Simulation summary

Within DFT-LDA, C5Ta6 (C2/m) (+2% biaxial strain in the (001) plane) is found to have an average DOS within approximately ±0.4 eV of the Fermi level of 0.317 states/eV per atom, a strain energy of 15.30 meV per atom and a mean biaxial stress (tension positive) of 10.32 GPa.
α-MoTe2 (-1.5% uniaxial strain along [1-100], other dimensions held) was studied in r2SCAN0, where its computed electronic band gap equals 1.90 eV. Measurements on unstrained MoTe2 (2H, P63/mmc) find a band gap of 0.86 eV (300 K, near-infrared transmission in diamond anvil cell).